DFT results

Formula	Space group	System	Theory	Remark	Result	experiment
Ge2Si	P3m1	+4.5% biaxial strain in the (0001) plane ({111} of the parent cubic lattice)	GGA-PBEsol	-	unit-cell parameter a 4.138 angstrom; cell length c 9.515 angstrom	-
rhombohedral Bi2Se3	R-3m	substitutional Cl on the Se site (Cl_Se) (3-fold site), 4.76% Cl doping, -1% biaxial strain in the (0001) plane	PBE+D3(BJ)	-	unit-cell parameter a 4.104 angstrom; cell length c 28.77 angstrom; mean dopant–neighbour distance over the 3 closest atoms 2.928 angstrom; relative change in volume per atom 0.524 %	-
LaSO	Cmce	-	GGA-PBE	-	unit-cell parameter a 13.32 angstrom; cell parameter along the b axis 5.950 angstrom; cell length c 5.945 angstrom; ρ 5.270 g/cm^3; average distance from each atom to its closest neighbor 2.299 angstrom; average distance between each S atom and its closest neighbour 2.111 angstrom	a = 13.215, b = 5.943, c = 5.938 Å (diffraction, on the paper's own axes)
ordered Mg0.5Cd0.5Cl2	-	two-dimensional structure	GGA-PBEsol	-	unit-cell parameter a 3.706 angstrom; cell parameter along the b axis 6.456 angstrom; average distance from each atom to its closest neighbor 2.529 angstrom; separation of the outermost nuclei along the surface normal 2.853 angstrom; average bond length from Cl to its 3 closest atoms 2.567 angstrom	-
Ni2GaAs	Pmn21	-	GGA-PBE	-	unit-cell parameter a 3.473 angstrom; cell parameter along the b axis 5.450 angstrom; cell length c 5.846 angstrom; ρ 7.864 g/cm^3; average distance from each atom to its closest neighbor 2.368 angstrom; min. internuclear distance 2.332 angstrom	-
Al6Co5Ru	P4/mmm	-	GGA-PBE	-	unit-cell parameter a 4.076 angstrom; cell length c 8.638 angstrom	-
cubic Laves phase Co2Ti	-	substitutional Sc on the Ti site (Sc_Ti), Sc doping level: 12.5%	GGA-PBEsol	-	unit-cell parameter a 6.589 angstrom; mean dopant–neighbour distance over the 16 closest atoms 2.796 angstrom; relative change in volume per atom 1.170 %	-
Na2TeO	P31m	substitutional N on the O site (N_O) (next to 3 Na and 1 Te), N doping level: 16.7%	GGA-PBE	-	unit-cell parameter a 8.052 angstrom; cell length c 5.248 angstrom; mean dopant–neighbour distance over the 4 closest atoms 2.208 angstrom; relative change in volume per atom 1.860 %	-
ordered In0.5Ga0.5Sb	P1	substitutional Se on the Sb site (Se_Sb) (next to 2 Ga and 2 In), 1/18 substitution	GGA-PBEsol	-	unit-cell parameter a 6.318 angstrom; cell parameter along the b axis 7.712 angstrom; cell length c 8.930 angstrom; mean dopant–neighbour distance over the 4 closest atoms 2.696 angstrom; relative change in volume per atom -0.213 %	-
Mg2CaAs2	P-3m1	substitutional Se on the As site (Se_As), 1/12 substitution	GGA-PBEsol	-	unit-cell parameter a 4.351 angstrom; cell length c 7.006 angstrom; mean dopant–neighbour distance over the 7 closest atoms 2.902 angstrom; relative change in volume per atom 0.125 %	-
GeSi7	P-43m	Ga substituting for Ge, 12.5% Ga	GGA-PBE	-	unit-cell parameter a 5.502 angstrom; mean dopant–neighbour distance over the 4 closest atoms 2.399 angstrom; relative change in volume per atom 0.036 %	-
ZrS	Pmmn	substitutional Hf on the Zr site (Hf_Zr), 6.25% Hf doping, +1% biaxial strain in the (100) plane	GGA-PBE	-	unit-cell parameter a 3.557 angstrom; cell parameter along the b axis 3.643 angstrom; cell length c 5.591 angstrom; mean dopant–neighbour distance over the 6 closest atoms 2.662 angstrom; relative change in volume per atom -0.313 %	-
ordered Sc0.5Ga0.5N	Pmmn	-	GGA-PBE	-	unit-cell parameter a 3.114 angstrom; cell parameter along the b axis 4.490 angstrom; cell length c 6.116 angstrom; ρ 5.542 g/cm^3; average distance from each atom to its closest neighbor 2.154 angstrom; min. internuclear distance 2.115 angstrom	-
ZnWO4	F-43m	V substituting for W, 12.5% V	GGA-PBEsol	-	unit-cell parameter a 8.496 angstrom; mean dopant–neighbour distance over the 4 closest atoms 1.704 angstrom; relative change in volume per atom -0.973 %	-
NaS	P31m	-	GGA-PBEsol	-	unit-cell parameter a 7.601 angstrom; cell length c 5.277 angstrom	-
AlAg	P3m1	substitutional Pb on the Ag site (Pb_Ag) (site 1 of 4), 1/16 substitution	GGA-PBEsol	-	unit-cell parameter a 2.936 angstrom; cell length c 17.89 angstrom; mean dopant–neighbour distance over the 12 closest atoms 2.955 angstrom; relative change in volume per atom 2.007 %	-
Na2Zn2O3	P21/c	-	r²SCAN	-	unit-cell parameter a 5.796 angstrom; cell parameter along the b axis 5.868 angstrom; cell length c 5.937 angstrom	-
ordered Ge0.75Si0.25	Pmn2_1	substitutional In on the Si site (In_Si), 1/8 substitution	GGA-PBEsol	-	unit-cell parameter a 3.968 angstrom; cell parameter along the b axis 6.572 angstrom; cell length c 6.858 angstrom; mean dopant–neighbour distance over the 4 closest atoms 2.567 angstrom; relative change in volume per atom 1.772 %	-
inverse spinel Cd2SnO4	Imma	Bi substituting for Cd (4-fold site), 1 in 8	GGA-PBE	-	unit-cell parameter a 6.687 angstrom; cell parameter along the b axis 6.585 angstrom; cell length c 9.577 angstrom; mean dopant–neighbour distance over the 4 closest atoms 2.277 angstrom; relative change in volume per atom 2.703 %	-
L12 CuAu3	-	-	r²SCAN	-	unit-cell parameter a 4.014 angstrom	a = 3.98 Å (cubic, ordered)
ordered Hf0.8Zr0.2C	C2/m	-	GGA-PBEsol	-	unit-cell parameter a 10.83 angstrom; cell parameter along the b axis 3.267 angstrom; cell length c 8.000 angstrom; ρ 11.66 g/cm^3; average distance from each atom to its closest neighbor 2.303 angstrom; interaxial angle β in the conventional cell 119.5 °	-
cubic TiSrO3	Pm-3m	-	GGA-PBE	-	unit-cell parameter a 3.933 angstrom	a = 3.905 Å (cubic perovskite, bulk)
Co3Pt	Cmmm	-	GGA-PBEsol	-	unit-cell parameter a 5.104 angstrom; cell parameter along the b axis 7.142 angstrom; cell length c 2.591 angstrom; ρ 13.08 g/cm^3; average distance from each atom to its closest neighbor 2.548 angstrom; average bond length from Co to its 12 closest atoms 2.556 angstrom	-
CuZrSiAs	P4/nmm	substitutional Ni on the Si site (Ni_Si), Ni doping level: 25%	r²SCAN	-	unit-cell parameter a 3.662 angstrom; cell length c 9.540 angstrom; mean dopant–neighbour distance over the 8 closest atoms 2.698 angstrom; relative change in volume per atom -1.170 %	-
MoTiP2	Imm2	-	r²SCAN	-	unit-cell parameter a 3.200 angstrom; cell parameter along the b axis 3.303 angstrom; cell length c 11.16 angstrom; ρ 5.792 g/cm^3; average distance from each atom to its closest neighbor 2.461 angstrom; min. internuclear distance 2.440 angstrom	-
AlGa2As3	Imm2	substitutional Te on the As site (Te_As) (next to 1 Al and 3 Ga), +0.75% biaxial strain in the (001) plane, 1/15 doping	GGA-PBEsol	-	unit-cell parameter a 4.044 angstrom; cell parameter along the b axis 12.12 angstrom; mean dopant–neighbour distance over the 4 closest atoms 2.693 angstrom; relative change in volume per atom 1.521 %	-
inverse spinel TiMg2O4	Imma	-	GGA-PBE	-	unit-cell parameter a 5.986 angstrom; cell parameter along the b axis 6.018 angstrom; cell length c 8.541 angstrom	-
GaAlW2B2	C2	substitutional Zn on the Al site (Zn_Al), 1/5 substitution	r²SCAN	-	unit-cell parameter a 3.213 angstrom; cell parameter along the b axis 13.85 angstrom; cell length c 3.110 angstrom; mean shortest interatomic distance from the doping site 2.306 angstrom; relative change in volume per atom -0.024 %	-
CsMn2P2	I4/mmm	Cu substituting for Mn, 25% Cu	GGA-PBE	doubtful	unit-cell parameter a 3.908 angstrom; cell length c 14.58 angstrom; mean dopant–neighbour distance over the 4 closest atoms 2.356 angstrom; relative change in volume per atom 3.346 %	-
HfTi2CN2	P3m1	-	r²SCAN	-	unit-cell parameter a 3.104 angstrom; cell length c 7.539 angstrom	-
FeMgO2	R-3m	-	GGA-PBE	-	unit-cell parameter a 2.986 angstrom; cell length c 15.14 angstrom	-
TaSiC2	P3m1	-	GGA-PBEsol	-	unit-cell parameter a 3.214 angstrom; cell length c 10.88 angstrom	-